{"formula": "CdZnSb4", "sg": "P212121", "xc": "HSE06", "theoretical least direct gap [eV]": 1.23}
{"formula": "CaLaAgSe2S", "sg": "Pnma", "case": "(210) surface", "xc": "r²SCAN", "surface energy [J/m2]": 0.7}
{"formula": "Al4SiO8", "sg": "C2/m", "case": "temperature: 300", "xc": "Boltzmann equation in r²SCAN", "mean lattice thermal conductivity in r2SCAN at 300 K [W/(m K)]": 27.7, "lattice thermal conductivity in its worst direction at 300 K by the Boltzmann equation in r2SCAN [W/(m K)]": 17.12, "ratio of the best direction's lattice thermal conductivity to the worst's at 300 K by the Boltzmann equation in r2SCAN": 2.42, "mean width of the phonons, as a share of their frequency, at 300 K by the Boltzmann equation in r2SCAN [%]": 1.02, "share of the lattice thermal conductivity that is tunnelling between modes at 300 K by the Boltzmann equation in r2SCAN [%]": 2.00}
{"formula": "Na4CaFe3P4O16", "sg": "P21/c", "xc": "a learned potential, harmonic, on a structure that the potential relaxed and DFT didn't", "lowest optical phonon at Γ (negative if imaginary) by a learned potential [cm⁻¹]": 86, "highest phonon at Γ without the LO shift by a learned potential [cm⁻¹]": 1179, "lowest phonon among the waves that double the cell (negative if imaginary) by a learned potential [cm⁻¹]": 57, "most imaginary phonon (negative, or 0 if there is none) by a learned potential [cm⁻¹]": 0, "top of the phonon spectrum by a learned potential [cm⁻¹]": 1185, "mean phonon frequency by a learned potential [cm⁻¹]": 438}
{"formula": "CsAu4", "sg": "Fmmm", "xc": "r²SCAN, from the optical spectrum", "plasma energy of the free electrons [eV]": 5.32}
{"formula": "PbZrO3", "sg": "Pbam", "xc": "r²SCAN", "volume [Å³/atom]": 14, "lab value": "volume = 14.25 Å³/atom (300 K, diffraction)"}
{"formula": "AgHg2GaTe4", "sg": "I-42m", "case": "temperature: 300, mass of: Hg, mass: 108.0", "xc": "Boltzmann equation in r²SCAN+rVV10, with Hg's mass set to 108", "mean lattice thermal conductivity at 300 K by the Boltzmann equation in r2SCAN, with one element's mass changed [W/(m K)]": 0.70, "lattice thermal conductivity in its best direction at 300 K by the Boltzmann equation in r2SCAN, with one element's mass changed [W/(m K)]": 0.74, "lattice thermal conductivity in its worst direction at 300 K by the Boltzmann equation in r2SCAN, with one element's mass changed [W/(m K)]": 0.62, "ratio of the best direction's lattice thermal conductivity to the worst's at 300 K by the Boltzmann equation in r2SCAN, with one element's mass changed": 1.19, "mean lattice thermal conductivity with one isotope of each element at 300 K by the Boltzmann equation in r2SCAN, with one element's mass changed [W/(m K)]": 0.71, "mean width of the phonons, as a share of their frequency, at 300 K by the Boltzmann equation in r2SCAN, with one element's mass changed [%]": 7.09}
{"formula": "SnGe4Te5", "sg": "Cm", "xc": "r²SCAN+rVV10", "density [g/cm³]": 6.19, "energy above competing phases [meV/atom]": 29, "cohesive energy [eV/atom]": 3.31}